DFT results

Compound  Space group  Case  observed  Method  Remark  Result
VWCN  Pmm2, #25  -  -  SevenNet-l3i5 (machine-learned potential)  -  bulk modulus 367 GPa
ZrS2  Pca21, #29  -  -  HSE06@PBE  -  calculated smallest direct gap 2.220 eV
ordered Hf0.5Ti0.5Cl3  P312, #149  pressurized to 3 GPa  -  vdW-DF-C09  -  density of states within about 0.2 eV of the Fermi level 0.660 states/eV per atom; spin polarisation near the Fermi level 98.37 %; largest spin moment on one atom 1.304 μB
Hg2Ga2SSe3  -  sheet, in the unit cell of In2Ga2SSe3  -  HSE06 hybrid DFT  doubtful: this k-mesh is coarse for a metal  work function 6.41 eV
Ga5AlP6  P3m1, #156  -1% (0001) biaxial strain  -  DFT (PBE)  -  strain normal to the (0001) plane 0.372 %
1T-SnSe2  P-3m1, #164  +1.5% (0001) biaxial strain  -  PBE+D3(BJ)  -  strain normal to the (0001) plane -1.882 %
SnCdS2  P4mm, #99  pressurized to 2 GPa  -  DFT (PBE)  doubtful  density of states within about 0.4 eV of the Fermi level 0.163 states/eV per atom
Ni3Ga2Sb2  C2/m, #12  uniaxial strain ε = +1.5% along [100]  -  DFT (PBE)  -  calculated band gap 0.00 eV
GaAl3As3P  R3m, #160  -  -  PET-MAD-S 1.6+D3(BJ) (machine-learned potential)  -  bulk modulus 72 GPa
Zn4TeSe2S  P-42m, #111  -  -  PW91  -  bulk modulus 53 GPa
La4Y2O9  C2/m, #12  -  -  MACE-MPA-0+D3(BJ) (machine-learned potential)  -  volume 15.3 Å³ per atom
Ga5P2As2Sb  I-4m2, #119  +3.6% (001) biaxial strain  -  DFT (PBEsol)  -  volume 23.5 Å³ per atom
wurtzite InP  P63mc, #186  -  InP (P63mc): band gap 1.42 eV (nanostructure, 300 K, photoluminescence)  r2SCAN+rVV10  -  calculated smallest direct gap 1.135 eV
SrHfC3N6  R3, #146  [0001], [1-100] shear strain component = +2.25%  -  DFT (PBEsol)  -  energy relative to the unstrained cell 0.583 meV/atom; shear stress 0.516 GPa
ordered HgS0.8Se0.2  I-4m2, #119  -  -  PET-OMat-S (machine-learned potential)  -  lowest optical phonon at the zone centre (negative if imaginary) 22.53 cm⁻¹
Ag2CuSn  P3m1, #156  -  -  r2SCAN meta-GGA  doubtful  mean Fermi velocity 10.14 10⁵ m/s